Al<sub>2</sub>Ca<sub>3</sub>Si<sub>3</sub>O<sub>12</sub> garnet by BLYP → bulk modulus 147 GPa; vs expt.: bulk modulus = 168.4 GPa (grossular, garnet, single crystal, 298 K, adiabatic, 99 mol% grossular)
HoNiSb (F-43m) by vdW-DF-cx → atomic volume 20.4 Å3/atom; vs expt.: volume = 20.46 Å³/atom (diffraction)
Nb<sub>6</sub>K<sub>4</sub>O<sub>17</sub> (Pna2<sub>1</sub>) by RPBE → frequency of the highest optical mode at Γ with LO–TO splitting 882 cm^-1
calcite-type NiCO<sub>3</sub> by DFT-LDA → enthalpy of formation -1.35 eV atom⁻¹; vs expt.: formation enthalpy = -680 kJ/mol (298 K)
spinel In<sub>2</sub>CdS<sub>4</sub> by DFT (r2SCAN) → unit-cell edge length a 10.920 Å; vs expt.: a = 10.797 Å (spinel)
cotunnite-type SnCl<sub>2</sub> by DFT (PBEsol) → atomic volume 25.6 Å3/atom; vs expt.: volume = 26.49 Å³/atom (diffraction)
beta-brass (CuZn) (Pm-3m) by revPBE+D3 → longitudinal sound velocity 4.78 km/s, shear wave velocity 2.22 km/s, T<sub>Debye</sub> 284 K; vs expt.: Debye temperature = 299 K
Ni<sub>2</sub>LuB<sub>2</sub>C (I4/mmm) by HSE06+D3 → bulk modulus 214 GPa
ZnWO4 (P2/c), on the r2SCAN structure by PBE0 → calculated minimum direct energy gap 5.19 eV
spinel Cr<sub>2</sub>ZnSe<sub>4</sub> by AM05 → magnetic moment 0.86 μB per atom; vs expt.: saturation moment per atom = 0.8571 μB (spinel, 2 K, magnetisation)
scheelite WSrO<sub>4</sub> (I4<sub>1</sub>/a) by DFT (PBE) → enthalpy of formation -2.68 eV atom⁻¹; vs expt.: formation enthalpy = -1639 kJ/mol, or -2.832 eV/atom (298 K, Barin's thermochemical tables)
Bi12GeO20 (I23) by optB86b-vdW → shear modulus (isotropic average) 34.0 GPa, orientation-averaged Young's modulus 86.1 GPa, Poisson's ratio (polycrystalline average) 0.266, c<sub>11</sub> 126 GPa, c<sub>12</sub> 29.2 GPa, c<sub>13</sub> 29.2 GPa; vs expt.: shear modulus = 32 GPa, Young's modulus = 82 GPa, Poisson's ratio = 0.28, C11 = 128 GPa (point group 23, single crystal), C12 = 30.5 GPa (point group 23, single crystal)
orthorhombic ZnSb (Pbca) by optB88-vdW → atomic volume 25.1 Å3/atom; vs expt.: volume = 24.41 Å³/atom (diffraction)
NaNO2 (Imm2) by r2SCAN, at 300 K with vibrations → atomic volume 13.5 Å3/atom; vs expt.: volume = 13.92 Å³/atom (diffraction)
Ru by r2SCANh → bulk modulus 360 GPa; vs expt.: bulk modulus = 320.8 GPa (hcp)
A15 Nb<sub>3</sub>Ge (Pm-3n) by vdW-DF2 → enthalpy of formation -0.11 eV atom⁻¹